| Crystal | Symmetry | Case | measured | Functional | Remark | Volume [Å³/atom] |
|---|---|---|---|---|---|---|
| hexagonal CdTe | - | - | CdTe (F-43m): volume = 34.01 Å³/atom (diffraction) | rSCAN | - | 35.3 |
| TaMoIr₂Co₄ | Cmmm | uniaxial strain ∥ [001]: +0.75% | - | DFT-PBEsol | - | 12.5 |
| Bi₂Se₂Te | Pm | - | Bi2Se2Te (R-3m): volume = 29.43 Å³/atom (diffraction) | PET-OMAD-S+D3(BJ) (machine-learned potential) | - | 28.2 |
| La₂Cu₂PbSn | P-6m2 | (0001) in-plane biaxial strain of -1.6% | - | DFT-r2SCAN | - | 25.1 |
| Sc₄Hf₂TlIn | P4/mmm | (001) in-plane biaxial strain of -0.75% | - | PET-OMAD-S (machine-learned potential) | - | 22.1 |
| TaTi₂C₂ | P6₃/mmc | - | - | PET-OMat-S (machine-learned potential) | - | 12.8 |
| RuRhNiCu | Cmm2 | - | - | PET-OMat-S (machine-learned potential) | - | 13.0 |
| tetragonal zircon BiVO4 | I41/amd | +1.2% biaxial strain in the (001) plane | unstrained BiVO4 (I41/amd): volume = 14.63 Å³/atom (diffraction) | DFT-r2SCAN | - | 14.6 |
| BiP | Pnma | at a pressure of 0.5 GPa | - | DFT-PBEsol | - | 23.9 |
| rhombohedral SmOF | - | - | - | DFT-PBEsol | - | 13.9 |
| zinc-blende MnTe | - | - | MnTe (P63/mmc): volume = 25.20 Å³/atom (diffraction) | DFT-PBEsol | not the ground state | 30.3 |
| Sc₂Ti₃N₄ | P-3m1 | (0001) in-plane biaxial strain of +1% | - | DFT-PBEsol | - | 11.1 |
| UCuAs₂ | P4/nmm | - | - | DFT-PBEsol | - | 17.8 |
| Co₂Si | P6₃/mmc | - | Co2Si (Pnma): volume = 10.89 Å³/atom (diffraction) | DFT-PBEsol | - | 10.3 |
| C₂₆H₂₆Br₂N₂Se₃ | P-1 | - | - | rVV10 | - | 10.8 |
| TaMo₈ | I4/mmm | (100) in-plane biaxial strain of +1.5% | - | SevenNet-0 (machine-learned potential) | - | 16.3 |
| Ta₂IrAl₅ | C2/m | uniaxial strain ∥ [010]: +2.4% | - | DFT-r2SCAN | - | 15.9 |
| ZnLuAlSe₄ | I-4 | at a pressure of 2 GPa | - | PET-OMAD-S (machine-learned potential) | - | 22.5 |
| WMnFeGa | F-43m | - | - | DFT-r2SCAN | - | 12.4 |
| Mo₃ReS₆Te₂ | Cm | at a pressure of 2 GPa | - | rev-vdW-DF2 | - | 19.0 |
| ordered Hf₀.₂Zr₀.₄Ti₀.₄O₂ | R3m | at a pressure of 15 GPa | - | DFT-r2SCAN | - | 9.7 |
| SnGa₄S₇ | Pc | (001) in-plane biaxial strain of +1% | unstrained SnGa4S7 (Pc): volume = 22.91 Å³/atom (293 K, diffraction) | MACE-MPA-0 (machine-learned potential) | - | 25.0 |
| GaAl₂S₃ | C2/m | - | - | r²SCAN+D3(BJ) | - | 21.9 |
| SrLa₂SnO₆ | R-3 | - | - | SevenNet-l3i5 (machine-learned potential) | - | 16.2 |
| cubic antiperovskite Ba₃SnO | - | (110) in-plane biaxial strain of +3.6% | unstrained Ba3SnO (Pm-3m): volume = 32.34 Å³/atom (diffraction) | DFT-PBEsol | - | 33.0 |
| Cs3ScF6 | Fm-3m | - | - | WC | - | 21.7 |
| Si10H16O5 | P1 | at 2 GPa | - | HSE06+D3 | - | 12.2 |
| LiTlTiF₆ | P312 | (0001) in-plane biaxial strain of +1.5% | - | DFT-HSE06 | - | 16.6 |
| Mg₂GdAg | I4/mmm | - | - | DFT-r2SCAN | - | 22.0 |
| Pb2SnHgS4 | P2/m | - | - | DFT-r2SCAN | - | 24.6 |
| Pb | I4/mmm | - | Pb (Fm-3m): volume = 30.32 Å³/atom (diffraction) | optB88-vdW | - | 32.4 |
| MgZnAl4Se8 | R3m | - | - | MACE-MPA-0 (machine-learned potential) | - | 22.4 |